Computed values

We ran r2SCAN+rVV10 on Hg8Zn3MnTe12 in P1 and found that its formation energy from the elements is -0.28 eV/atom. When Ba8ZnNi7F32 in P1 is calculated with r2SCAN+U, the formation energy from the elements is -3.29 eV/atom. We ran r2SCAN on rocksalt SrS in Fm-3m (spin-restricted) and found that its volumetric mass density is 3.60 g/cm^3 and its E_coh is 4.83 eV/atom. Measurements on SrS (Fm-3m) find a density of 3.643 g/cm³ and a cohesive energy of 4.65 eV per atom (from formation heats). We ran r2SCAN on GdAg3 in Pmmn and found that its largest site-resolved magnetic moment is 7.15 μB, its magnetisation μ_0M is 0.00 T, its absolute spin polarisation at the Fermi level is 0.00 % and its energetic preference for ferromagnetism over the lowest-lying alternative ordering is -14 meV per magnetic atom. We ran HSE06+D3 on W7MoS16 in P-6m2 and found that its formation energy from the elements is -0.92 eV/atom. We ran r2SCAN on Nd3Co13B2 in P6/mmm and found that its V/N is 13.3 Å³ per atom. When Nd3Co13B2 (P6/mmm) is measured, the volume is 13.35 Å³/atom (diffraction). We ran r2SCAN on the (01-15) surface of CdAlSbSe in R3m (remark: may be polar) and found that its surface energy σ is 0.66 J m-2. When Cd3BeS4 in I-42m is calculated with HSE06, the computed band gap is 2.71 eV.